Calculated properties

Calculations on intermetallic La$_{2}$Bi (I4/mmm, no. 139) ((001) in-plane biaxial strain of +0.75%) with MACE-MPA-0 (machine-learned potential) yield a volume of 34.8 Å³ per atom.

With HSE06, we obtain for C (carbon) (Fd-3m, no. 227) a calculated smallest direct gap of 7.073 eV. In the lab, C (Fd-3m) shows a smallest direct gap of 7.3 eV (diamond, 298 K).

Calculations on a freestanding sheet of ordered W$_{0.5}$Mo$_{0.5}$Se$_{0.5}$STe$_{0.5}$ (ε = +1.6% along the shortest lattice translation, zero transverse strain) with rSCAN (remark: doubtful) yield an electron affinity of 4.61 eV.

With PBE, we obtain for neodymium vanadium chromium oxide (Nd$_{2}$VCrO$_{6}$) (P4/mmm, no. 123) a magnetic moment of 1.01 μB per atom.

Calculations on cobalt gold nickel arsenide (Co$_{2}$AuNiAs$_{2}$) (P-62m, no. 189) with PBE (remark: doubtful: the average over energy may be far from the value at the Fermi level itself, and can even change the other way) yield a density of states within about 0.4 eV of the Fermi level of 0.886 states/eV per atom.

With r2SCAN, we obtain for titanium hafnium niobium oxide (TiHf$_{2}$NbO$_{8}$) (Pmmm, no. 47) (remark: doubtful: it includes the strain energy of another functional's geometry) a formation energy of -3.43 eV per atom.

With r2SCAN, we obtain for intermetallic FePt$_{2}$Ni$_{5}$ (P4/mmm, no. 123) a magnetic moment of 0.95 μB per atom.

Calculations on barium titanium tin oxide (Ba$_{2}$TiSnO$_{6}$) (P4/mmm, no. 123) (pressurized to 9 GPa) with PBE yield a lattice constant a of 4.033 Å, a lattice constant c of 8.029 Å, a density of 6.832 g/cm³, a mean distance to the nearest neighbour of 2.149 Å, a shortest distance from Sn to its first shell of neighbours of 2.016 Å and a longest distance from Sn to its first shell of neighbours of 2.082 Å.

With LDA, we obtain for KMgSb (P4/nmm) (-1.5% biaxial strain in the (001) plane) a calculated band gap of 1.34 eV.

Calculations on tantalum vanadium nitride (TaVN$_{2}$) (P3m1, no. 156) (pressurized to 4.5 GPa) with PBEsol yield a density of states within about 0.2 eV of the Fermi level of 0.397 states/eV per atom and a mean Fermi velocity of 2.650 10⁵ m/s.

Calculations on wurtzite AlN (P63mc) (-2.4% biaxial strain in the (0001) plane, other dimensions held) with LDA (remark: without LO-TO splitting) yield a highest zone-center phonon of 770 cm⁻¹. As measured, AlN (F-43m) has a highest zone-centre phonon of 646 cm⁻¹ (film, infrared spectroscopic ellipsometry).

With LDA, we obtain for Ba$_{3}$O$_{2}$Se (I4/mmm, no. 139) an electron effective mass of 0.39 electron masses.

With PBEsol, we obtain for a freestanding sheet of As$_{6}$SSe$_{4}$Te$_{4}$ (fixed Sb$_{6}$SSe$_{4}$Te$_{4}$ cell) (remark: doubtful: a control may not isolate what it is meant to, or may not be quite as described) a hole mass (harmonic mean over directions) of 0.955 m_e.

With PBEsol, we obtain for CO$_{2}$ (carbon dioxide) (P6$_{2}$22, no. 180) (remark: without LO-TO splitting) a highest zone-center phonon of 1243 cm⁻¹. In the lab, CO2 (alpha-CO2 (cubic), Pa-3) shows a highest zone-centre phonon of 2344 cm⁻¹ (film, 65 K, infrared transmission spectroscopy).

Calculations on Sr$_{2}$SbTaO$_{6}$ (P4/mmm, no. 123) with PBE yield a density of states within about 0.2 eV of the Fermi level of 0.118 states/eV per atom.

Calculations on ordered Cd$_{0.5}$Zn$_{0.5}$SiO$_{3}$ (R3, no. 146) with PBEsol yield a volume of 9.8 Å³ per atom.

With PBE, we obtain for cubic double perovskite ScPb$_{2}$SbO$_{6}$ a lattice constant a of 8.189 Å, a density of 8.190 g/cm³ and a mean distance to the nearest neighbour of 2.190 Å. In experiments on ScPb2SbO6 (Fm-3m), a = 8.105 Å (double perovskite).

Calculations on In3GaAs4 (R3m) (+1.6% biaxial strain in the (0001) plane) with LAK yield a calculated band gap of 0.29 eV. Experimentally, unstrained In3GaAs4 (alloy, F-43m) has a band gap of 0.57 eV (13 K, photoluminescence).

Calculations on ordered MoS$_{0.5}$SeTe$_{0.5}$ (Pm, no. 6) (uniaxial [010] strain of -2%) with LDA yield a calculated band gap of 0.62 eV.

Calculations on HfMoCN (P3m1) with PET-OMAD-S (machine-learned potential) yield a shear modulus (Hill average) of 150.2 GPa, a Young's modulus (Hill average) of 384.4 GPa, an elastic constant C11 of 502.6 GPa, an elastic constant C12 of 192.7 GPa, an elastic constant C13 of 168.1 GPa and an elastic constant C33 of 549.0 GPa.

Calculations on Ga$_{4}$As$_{3}$N (P-43m, no. 215) with PBEsol yield a density of 5.548 g/cm³, a mean distance to the nearest neighbour of 2.199 Å, a lattice constant a of 5.371 Å and a mean distance from the N site to its 4 nearest neighbours of 2.062 Å.

With HSE03, we obtain for InAlN2 (P-4m2) (on the lattice of GaAlN2) a calculated band gap of 2.85 eV. Measurements on Al0.5In0.5N (alloy, wurtzite, P63mc) find an optical gap of 2.56 eV (film, sputtered on sapphire, degenerate n-type 10^20-10^21 cm-3, Burstein-Moss shifted).

With PBE, we obtain for BaHfSiCl (R3m) a formation energy of -0.74 eV per atom.

With RPBE, we obtain for rhombohedral perovskite lanthanum manganite (remark: doubtful: it includes the strain energy of another functional's geometry) a formation energy of -2.60 eV per atom. Experiment gives LaMnO3 (Pnma) a formation enthalpy of -1425 kJ/mol (298.15 K, experimental standard enthalpy).

With vdW-DF-C09, we obtain for AlScInN3 (C2/m) (C2 order with 57% unlike pairs) (remark: doubtful) a hole mass (harmonic mean over directions) of 0.571 m_e.

Calculations on NbWCN (Pmma, no. 51) ((001) in-plane biaxial strain of -3%) with r2SCAN yield a calculated band gap of 0.00 eV.

Calculations on BaLa$_{3}$As$_{3}$S (P-6m2, no. 187) with PET-OMat-S (machine-learned potential) yield a formation energy of -1.43 eV per atom.

With PBEsol, we obtain for BaMgC2O6 (R-3m) a shear modulus (Hill average) of 34.95 GPa, a Young's modulus (Hill average) of 91.54 GPa, an elastic constant C11 of 198.7 GPa, an elastic constant C12 of 65.86 GPa and an elastic constant C13 of 42.80 GPa.

Calculations on TeBr$_{2}$ (tellurium dibromide) (P4$_{2}$/mnm, no. 136) (pressurized to 4 GPa) with PET-OMAD-S+D3(BJ) (machine-learned potential) yield a volume of 29.0 Å³ per atom.

With PBEsol, we obtain for SnGeTiSiO$_{8}$ (Imm2, no. 44) (remark: without LO-TO splitting) a highest zone-center phonon of 812 cm⁻¹.

With PBE+D3, we obtain for Ge$_{2}$SiN$_{4}$ (R3m, no. 160) ((0001) in-plane biaxial strain of -1.5%) an electron effective mass of 0.36 electron masses.

Calculations on Ca$_{2}$CrO$_{2}$Cl$_{2}$ (I4/mmm, no. 139) with PBEsol (remark: not the ground state) yield a formation energy of -2.29 eV per atom.